{"compound": "Ag1 S1 Te1 Y1", "space_group": "#160", "method": "SCAN", "computed minimum direct energy gap [eV]": 1.939}
{"compound": "Ge1 Hf1 O8 Ti2", "space_group": "#8", "method": "PBE", "formation enthalpy [eV per atom]": -2.74}
{"compound": "rutile HfO2", "space_group": "P42/mnm", "experiment": "HfO2 (monoclinic, P21/c): smallest direct gap 5.61 eV (powder, 300 K, diffuse reflectance)", "method": "GW (G0W0@PBE)", "computed minimum direct energy gap [eV]": 5.735}
{"compound": "ordered Hf0.5Zr0.5Si0.5Ge0.5Te4", "system": "atomically thin sheet, uniaxially strained by +2% along a shortest lattice vector", "method": "PBE", "VBM depth below vacuum [eV]": 4.87}
{"compound": "Zr2SiN4", "space_group": "Pm", "method": "PBEsol", "calculated density [g/cm^3]": 4.365, "average distance from each atom to its closest neighbor [angstrom]": 1.888, "cell length a [angstrom]": 8.234, "lattice parameter b [angstrom]": 3.294, "c lattice constant [angstrom]": 8.380, "lattice parameter β (conventional cell) [deg]": 116.8}
{"compound": "Ge2N2O", "space_group": "Cc", "system": "+1% uniaxial strain along [010], other dimensions held", "method": "WC", "hole effective mass (harmonic mean over directions) [mₑ]": 1.957}
{"compound": "GeTi2O6", "space_group": "C2", "method": "RPBE", "remark": "doubtful", "CBM effective mass [mₑ]": 1.80}
{"compound": "N1 Nb1 Si1 V1", "space_group": "#160", "system": "under an applied pressure of 4.5 GPa", "method": "WC", "near-Fermi-level density of states (DOS, window half-width ≈ 0.2 eV) [states/eV per atom]": 0.955, "mean Fermi velocity ⟨v_F⟩ [10⁵ m/s]": 2.974}
{"compound": "ordered In0.5Al0.5P", "space_group": "#156", "system": "+1% (11-20) biaxial strain", "method": "PBEsol", "strain perpendicular to the (11-20) plane [%]": -0.700}
{"compound": "zinc-blende boron phosphide", "space_group": "#216", "experiment": "volume 11.68 Å³/atom (diffraction)", "method": "LDA", "cell volume per atom [A^3/atom]": 11.3}
{"compound": "KSc3VP4", "space_group": "P-43m", "method": "LDA", "formation enthalpy [eV per atom]": -0.71}
{"compound": "wurtzite AlSb", "space_group": "P63mc", "system": "-2.25% uniaxial strain along [0001]", "method": "PET-OMat-S (machine-learned potential)", "lowest Γ-point phonon frequency excluding acoustic modes (imaginary reported as negative) [cm-1]": 45.73}
{"compound": "ordered Ge0.5Sn0.5S0.5Te0.5", "space_group": "#38", "method": "PET-OMat-S (machine-learned potential)", "remark": "doubtful: it includes the strain energy of another functional's geometry", "formation enthalpy [eV per atom]": -0.24}
{"compound": "tetragonal silver gallium sulfide", "system": "under an applied pressure of 2 GPa", "experiment": "AgGaS2 (chalcopyrite, I-42d) at ambient pressure: band gap 2.69 eV (300 K, direct)", "method": "HSE06", "computed energy band gap [eV]": 2.27}
{"compound": "Co5 Pd1", "space_group": "#38", "system": "+1.5% (001) biaxial strain", "method": "PBEsol", "first-shell Co bond distance (max.) [angstrom]": 2.634, "strain perpendicular to the (001) plane [%]": -1.154}
{"compound": "CeC3O6H3", "space_group": "#160", "system": "+2% (0001) biaxial strain", "method": "PBEsol", "electron spin polarization in an energy window around E_F [%]": 92.98, "largest on-site spin moment [Bohr magnetons]": 0.962, "energy difference ΔE with respect to the unstrained lattice [meV per atom]": 2.909, "half-trace of the in-plane stress tensor (compression negative) [GPa]": 2.631}
{"compound": "ordered MoS1.25Se0.75", "space_group": "#156", "method": "PBE+D3(BJ)", "lowest Γ-point phonon frequency excluding acoustic modes (imaginary reported as negative) [cm-1]": 21.49}
{"compound": "CaCdBiF", "space_group": "P4/nmm", "method": "PET-MAD-S 1.6 (machine-learned potential)", "formation enthalpy [eV per atom]": -1.76}
{"compound": "N2 Ta1 V1", "space_group": "#156", "system": "-2% (0001) biaxial strain", "method": "PBE", "strain perpendicular to the (0001) plane [%]": 1.563}
{"compound": "indium niobate (InNbO4)", "space_group": "#65", "system": "+2% (001) biaxial strain", "method": "PBE", "hole effective mass (harmonic mean over directions) [mₑ]": 2.029}
{"compound": "C1 O1 Pb1 Sn1", "space_group": "#156", "method": "LDA", "formation enthalpy [eV per atom]": 0.01}
{"compound": "AsGa2AlN4", "space_group": "P-4m2", "method": "PBEsol", "computed energy band gap [eV]": 0.00}
{"compound": "ordered PbS0.25Se0.75", "space_group": "#123", "system": "[001] axis strained by -4.5%, remaining dimensions unchanged", "method": "PBE", "longitudinal stress in uniaxial tension (+) or compression (−) [GPa]": -7.270}
{"compound": "Al1 In1 O3", "space_group": "#8", "method": "SCAN", "CBM effective mass [mₑ]": 0.29}
{"compound": "H2 Rb1 Tl1", "space_group": "#123", "method": "PBE", "formation enthalpy [eV per atom]": 0.23}
{"compound": "h-boron nitride", "space_group": "#194", "experiment": "C33 32 GPa (hexagonal), C44 7.7 GPa (hexagonal layered, inelastic x-ray scattering), Poisson's ratio 0.1 (hexagonal, ceramic, hot isostatically pressed, porosity up to 2%)", "method": "rev-vdW-DF2", "single-crystal elastic constant C33 [GPa]": 36.21, "single-crystal elastic constant C44 [GPa]": 3.93, "Hill-averaged Poisson ratio": 0.226}
{"compound": "TaZn2", "space_group": "Fd-3m", "system": "-0.5% uniaxial strain along [111]", "method": "LDA (VWN)", "total density of states (TDOS) at E_F [states/eV per atom]": 0.387}
{"compound": "CdMgCl4", "system": "sheet, +3.2% biaxial strain in its plane", "method": "PBE", "VBM depth below vacuum [eV]": 8.02}
{"compound": "Al4P3As", "space_group": "Amm2", "method": "PBE", "CBM effective mass [mₑ]": 0.31}
{"compound": "Co7 Ge2 Zn6", "space_group": "#227", "method": "PBE", "formation enthalpy [eV per atom]": -0.05}
{"compound": "ordered Sr0.5Ca0.5ZrO3", "space_group": "#123", "method": "LDA", "cell volume per atom [A^3/atom]": 13.7}
{"compound": "beta-copper(II) selenide", "system": "-1.6% (001) biaxial strain", "method": "PBE", "computed energy band gap [eV]": 0.00}